{"formula": "Rb2Pd3Te4", "sg": "Fddd", "xc": "r²SCAN", "theoretical E_gap [eV]": 0.65}
{"formula": "S1 Se1 Zr1", "sg": "P3m1", "case": "ultrathin sheet, layer count 1", "expt.": "S1 Se1 Zr1 (P-3m1): band gap = 1.46 eV (single crystal, n-type, approximate)", "xc": "HSE06@PBE", "theoretical E_gap [eV]": 1.50}
{"formula": "Ge1 N8 Si5", "sg": "R3̄m", "xc": "revPBE", "theoretical E_gap [eV]": 2.57}
{"formula": "Cu5 Pt1", "sg": "C2/m", "case": "(010) face, 11.8 Å thick film", "xc": "r²SCAN", "theoretical E_gap [eV]": 0.00}
{"formula": "Al1 In1 Se4 Tl2", "sg": "I4̄2m", "xc": "r²SCAN", "theoretical E_gap [eV]": 1.05}
{"formula": "TaVC2", "sg": "R-3m", "case": "(10-10) surface, 5.3 Å film", "xc": "GGA-PBEsol", "theoretical E_gap [eV]": 0.00}
{"formula": "Mo1 Se2 Te2 W1", "sg": "Cm", "case": "ultrathin sheet, layer count 1", "xc": "GLLB-SC", "theoretical E_gap [eV]": 1.80}
{"formula": "Nb1 S4 W1", "sg": "Pm", "xc": "LDA+SOC", "theoretical E_gap [eV]": 0.00}
{"formula": "CsGaS₂-mC16", "sg": "C2/c", "xc": "GW (G0W0 from PBE)", "theoretical E_gap [eV]": 4.85}
{"formula": "Al1 As3 Ga4 P2", "sg": "R3m", "xc": "r²SCAN", "theoretical E_gap [eV]": 1.48}
{"formula": "Fe6 Pt1 Si1", "sg": "P4/mmm", "xc": "r²SCAN", "theoretical E_gap [eV]": 0.00}
{"formula": "MgSnO2", "sg": "P21/m", "case": "(010) surface, 3.5 Å film", "xc": "HSE06+D3(BJ)", "theoretical E_gap [eV]": 2.77}
{"formula": "S6 Sn2 Zr1", "case": "ultrathin sheet", "xc": "LAK", "theoretical E_gap [eV]": 1.61}
{"formula": "orthorhombic ZnGeN₂", "sg": "Pna2₁", "case": "(010) face, 9.6 Å thick film", "expt.": "bulk ZnGeN2 (Pna21): band gap = 3.2 eV (powder, diffuse reflectance at room temperature)", "xc": "PBEsol+D3", "theoretical E_gap [eV]": 1.67}
{"formula": "Hf2 S6 Ti1", "sg": "C2/m", "xc": "HSE06", "theoretical E_gap [eV]": 1.28}
{"formula": "In1 N2 Sc1", "sg": "C2/m", "case": "(010) face, 8.1 Å thick film", "xc": "r²SCAN", "theoretical E_gap [eV]": 0.18}
{"formula": "Mo1 Ti1", "sg": "Cmmm", "case": "(010) face, 18.4 Å thick film", "xc": "LDA", "theoretical E_gap [eV]": 0.00}
{"formula": "orthorhombic MgSiN₂", "sg": "Pna2₁", "expt.": "band gap = 5.6 eV (X-ray emission and absorption)", "xc": "GGA-PBE", "theoretical E_gap [eV]": 3.99}
{"formula": "pyrite-type SnO2", "sg": "Pa-3", "expt.": "SnO2 (phase not stated): band gap = 3.6 eV (macroscopic bulk)", "xc": "HSE06@PBE", "theoretical E_gap [eV]": 2.43}
{"formula": "Ga1 Nb1 O4", "sg": "I4̄m2", "case": "(100) face, 5.7 Å thick film", "xc": "HSE06@PBE", "theoretical E_gap [eV]": 3.91}
{"formula": "elpasolite Rb₂NaScF₆", "xc": "GGA-PBEsol", "theoretical E_gap [eV]": 7.04}
{"formula": "Co3 Ni1 Si2", "sg": "P2₁/m", "xc": "r2SCAN+rVV10", "theoretical E_gap [eV]": 0.00}
{"formula": "Al2 In1 N4 Y1", "sg": "R3m", "case": "(112̄0) face, 6.3 Å thick film", "xc": "GGA-PBEsol", "theoretical E_gap [eV]": 0.53}
{"formula": "cubic BP", "expt.": "band gap = 2.0 eV (zinc blende)", "xc": "GGA-PBEsol", "theoretical E_gap [eV]": 1.12}